Calculated properties

We ran DFT-PBEsol on a (010)-oriented surface of CdAs [Pbca] (11.7 Å thick film) and found that its EA is 4.2 eV. We ran DFT-PBEsol on a slab model of the (11-20) surface of Na2HCl (approximately 7 Å thick, {110} in cubic notation, with bromine replacing the outermost chlorine) and found that its EA is 1.7 eV. We ran DFT (LDA) on a sheet of InGaSe2 [P3m1] (2 layers) and found that its EA is 4.7 eV. When a (110)-oriented surface of chalcopyrite copper indium diselenide [I-42d] (8.2 Å thick film) is calculated with DFT-HSE06, the EA is 4.1 eV. In the lab, CuInSe2 (chalcopyrite, I-42d) shows an electron affinity of 4.58 eV (300 K). When a slab model of the (11-20) surface of magnesium telluride (thickness ~9 Å, S replacing the outermost Te atoms) is calculated with LAK, the EA is 2.8 eV. We ran DFT-PBEsol on a (11-20)-oriented surface of ZrSiC2 [P63mc] (6.6 Å thick film) and found that its EA is 2.9 eV. We ran optB86b-vdW on a (11-20)-oriented surface of ordered SnS0.5Se0.5 [R-3m] (4.1 Å thick film) and found that its EA is 3.7 eV. When a (001)-oriented surface of WSBr [F-43m] (15.1 Å thick film) is calculated with PW91, the EA is 4.1 eV. We ran DFT-PBEsol on a (11-20)-oriented surface of ordered CdS0.5Se0.5 [R-3m] (3.9 Å thick film) and found that its EA is 4.3 eV. When a (010)-oriented surface of ordered CuCl0.5I0.5 [Pmc21] (14.0 Å thick film) is calculated with PBE+D3(BJ), the EA is 3.6 eV. When the (010) surface of demicheleite-(I) (BiSI) [Pnma] (6.3 Å film) is calculated with DFT-r2SCAN, the EA is 4.0 eV. As measured, BiSI (Pnma) has an electron affinity of 4.3 eV (film, nanostructure, UPS ionisation energy minus optical gap). When a (010)-oriented surface of ordered Ge0.5Si0.5O2 [Cmmm] (6.1 Å thick film) is calculated with optB88-vdW, the EA is 5.8 eV. We ran DFT-PBE on a (0001)-oriented surface of corundum-type gallium oxide (9.1 Å thick film) and found that its EA is 4.2 eV. Experimentally, Ga2O3 (β) has an electron affinity of 4 eV (bulk). We ran revTPSS on the (110) surface of rock-salt CaSe [Fm-3m] (6.3 Å film) and found that its EA is 2.6 eV. In the lab, CaSe (Fm-3m) shows an electron affinity of 2.32 eV (temperature dependence of conductivity and thermionic emission). We ran LAK on a (001) film of SnGeO4 (about 8 Å thick ({101} on the underlying tetragonal axes), with S for the outermost O) and found that its EA is 5.6 eV. When a (11-20)-oriented surface of MgHgSeTe [R3m] (8.9 Å thick film) is calculated with HSE06@PBE, the EA is 3.8 eV. When a (010)-oriented surface of Si2P2O [Cmc21] (6.4 Å thick film) is calculated with PBE0@PBE, the EA is 3.6 eV. We ran PBE+D3(BJ) on the (11-20) surface of MgZnSe2 [P3m1] (10.4 Å film) and found that its EA is 3.6 eV. We ran DFT-PBE on a (10-10)-oriented surface of InGaBiI [P63mc] (13.2 Å thick film) and found that its EA is 4.5 eV. When a nanosheet of NiSnBr6 [R3] (number of layers: 2) is calculated with rev-vdW-DF2, the EA is 5.5 eV. We ran DFT (LDA) on a (010)-oriented surface of titanium dioxide [Pnma] (5.5 Å thick film) and found that its EA is 4.6 eV. Experiment gives TiO2 (phase not stated) an electron affinity of 4.1 eV. We ran DFT-PBE on a (001)-oriented surface of clinopyroxene magnesium metagermanate [C2/c] (5.1 Å thick film) (remark: doubtful: the cells may differ in a second way, such as a distortion that only some of them made, so their differences needn't come from the stated change) and found that its EA is 3.7 eV. When a neutral Se vacancy (site 2 of 2) in a sheet of Ga6Se3Te2S (36-atom cell) is calculated with DFT-PBEsol (remark: doubtful), the EA is 4.7 eV. When the (110) surface of diamond cubic Si [Fd-3m] (11.5 Å film, hydrogen-capped) is calculated with DFT-PBEsol, the EA is 3.8 eV.